| compound | space group | system | expt. | theory | result |
|---|---|---|---|---|---|
| orthorhombic Ta₂WVC₄ | Pmm2, no. 25 | - | - | optPBE-vdW | density of states within about 0.2 eV of the Fermi level 0.814 states/eV per atom |
| CaZnAgSi2 | I-4m2 | - | - | N12 | density of states within about 0.2 eV of the Fermi level 0.190 states/eV per atom |
| orthorhombic SnC | Imm2, no. 44 | - | - | LDA | density of states within about 0.2 eV of the Fermi level 0.169 states/eV per atom |
| hexagonal NbRuPd | P6₃/mmc, no. 194 | - | - | HSE06 | density of states within about 0.2 eV of the Fermi level 0.451 states/eV per atom |
| tetragonal Co₂B | I4/mcm, no. 140 | (001)-plane biaxial strain: +1.6% | unstrained Co2B (tetragonal CuAl2-type, I4/mcm): ordered moment 0.8 μB (for Co) | r2SCAN | density of states within about 0.2 eV of the Fermi level 0.574 states/eV per atom; spin polarisation near the Fermi level -63.22 %; largest spin moment on one atom 1.466 μB; energy relative to the unstrained cell 6.472 meV/atom; mean in-plane stress, positive in tension 6.995 GPa |
| gray tin (Sn) | - | (001)-plane biaxial strain: -2.4% | - | PBEsol | density of states within about 0.2 eV of the Fermi level 0.067 states/eV per atom; energy relative to the unstrained cell 8.540 meV/atom; mean in-plane stress, positive in tension -1.559 GPa |
| cubic TaNbW₂ | Fm3̄m, no. 225 | - | - | rSCAN | density of states within about 0.2 eV of the Fermi level 0.707 states/eV per atom; mean Fermi velocity 6.867 10⁵ m/s |
| cubic CaZnAl | F4̄3m, no. 216 | - | - | HSE06 | density of states within about 0.2 eV of the Fermi level 0.744 states/eV per atom; mean Fermi velocity 4.298 10⁵ m/s |